Simulation summary

| crystal | space group | case | experiment | theory | remark | result |
|---|---|---|---|---|---|---|
| monoclinic Cs2KLa3Te6 | C2/m | - | - | r2SCAN | - | cell parameter a 8.242 Å; b lattice parameter 14.27 Å; unit-cell edge length c 9.131 Å; mass per unit volume 4.822 g/cc; ⟨dNN⟩ 3.379 Å; conventional unit cell angle β 107.5 deg |
| hexagonal Hf3CuAl3Si2 | P-62m | - | - | HSE06 | doubtful: it includes the strain energy of another functional's geometry | formation energy per atom -0.56 eV per atom |
| tetragonal Sr2BaAl | P4mm | - | - | r²SCAN-L | - | volume 44.6 A^3/atom |
| cubic MgRuPdIn | F-43m | -1.6% equibiaxial strain in (111) | - | PET-OMAD-S (machine-learned potential) | - | volume 15.4 A^3/atom |
| 3R-NbSe2 | - | -1% equibiaxial strain in (0001) | - | r²SCAN+D3(BJ) | without LO-TO splitting | highest phonon wavenumber at q = 0 (without LO–TO splitting) 290 1/cm |
| InVO4-V | - | - | - | HSE06 | - | calculated energy band gap 3.11 eV |
| ZrSi2C3 | I-4m2 | - | - | PBEsol | - | mass per unit volume 4.172 g/cc; ⟨dNN⟩ 1.954 Å; cell parameter a 3.226 Å; unit-cell edge length c 14.03 Å; mean Zr-site bond distance (CN = 4) 2.145 Å |
| RbTl3Si2Se6 | P1 | - | - | PBEsol | doubtful | conduction-band effective mass 0.56 m_e |
| trigonal ordered Cd0.75Mg0.25Se0.75Te0.25 | P3m1 | - | - | r²SCAN+D3(BJ) | - | calculated smallest direct gap 1.168 eV |
| tetragonal ordered In0.75Al0.25P | I-42m | -0.8% equibiaxial strain in (100) | In0.75Al0.25P (alloy, P63mc): band gap 2.05 eV (nanostructure, 300 K, cathodoluminescence) | HSE06 | - | calculated energy band gap 2.01 eV |
| Hf2ZrVZn2Ga2 | C222 | - | - | r2SCAN | - | mean interatomic distance between vanadium and its 12 nearest neighbouring atoms 2.850 Å |
| rhombohedral ordered Sn0.4375Si0.5625 | R3m | cell parameters taken from Ge7Si9 | - | HSE06 | - | mean density of states in a window of roughly ±0.4 eV centred on EF 0.118 states/eV per atom |